DFT results

1. Rh1 Ru2 [#15]: PET-MAD-S 1.6 (machine-learned potential) volume 13.6 A^3/atom
2. As1 Be1 K4 P1 [#160]: PET-MAD-S 1.6 (machine-learned potential) volume 32.9 A^3/atom
3. Co2 Ni4 Pd1 [#12]: MACE-MPA-0 (machine-learned potential) volume 11.7 A^3/atom
4. antiperovskite potassium auride oxide: GGA-PBE volume 29.7 A^3/atom; vs experiment: volume 28.78 Å³/atom (diffraction)
5. Ba2N [R-3m]: GGA-PBEsol volume 33.6 A^3/atom; vs experiment: volume 35.03 Å³/atom (293 K, diffraction)
6. Ge1 Hf1 O8 Si1 Sn1 [#5]: GGA-PBEsol volume 10.0 A^3/atom
7. delta-titanium(II) hydride [#225]: PET-MAD-S 1.6 (machine-learned potential) volume 7.2 A^3/atom; vs experiment: volume 7.42 Å³/atom (diffraction)
8. Hf1 Pd1 Si1 [#62]: MACE-MPA-0 (machine-learned potential) volume 16.3 A^3/atom; vs experiment: volume 16.05 Å³/atom (diffraction)
9. WMo2 [Fmmm]: GGA-PBEsol volume 15.5 A^3/atom
10. α-PbO [P4/nmm]: LDA volume 18.8 A^3/atom; vs experiment: volume 19.88 Å³/atom (300 K, diffraction)
11. In2AlGaO6 [R3]: GGA-PBEsol volume 10.6 A^3/atom
12. HfZrTi2O8 [P2]: GGA-PBEsol volume 12.7 A^3/atom
13. geikielite (MgTiO3) [R-3]: r2SCAN+rVV10 volume 10.2 A^3/atom; vs experiment: volume 10.26 Å³/atom (diffraction)
14. ordered InAs0.25Sb0.75 [#38]: GGA-PBEsol volume 33.0 A^3/atom
15. Co1 Cu1 Mo1 Ni1 [#119]: EAM (force field) volume 12.3 A^3/atom
16. S1 Se1 W1 [#8]: PBE+D3(BJ) volume 18.7 A^3/atom
17. Li2O (dilithium oxide) [#225]: rigid-ion Morse (force field) volume 8.2 A^3/atom; vs experiment: volume 8.23 Å³/atom (diffraction)
18. Al6 As5 In2 N3 [#6]: r²SCAN volume 18.3 A^3/atom
19. zinc-blende Sn0.5Ge0.5: GGA-PBEsol volume 29.2 A^3/atom
20. SnSi4C5 [I-4m2]: GGA-PBE volume 11.6 A^3/atom
21. Ir2 W1 [#227]: GGA-PBEsol volume 15.2 A^3/atom
22. Zn2SnSiO6 [Cm]: GGA-PBE volume 12.4 A^3/atom
23. zinc-blende CdS [F-43m]: SevenNet-l3i5 (machine-learned potential) volume 26.2 A^3/atom; vs experiment: volume 24.81 Å³/atom (diffraction)
24. CaV2O6 (calcium metavanadate) [#12]: GGA-PBE volume 15.7 A^3/atom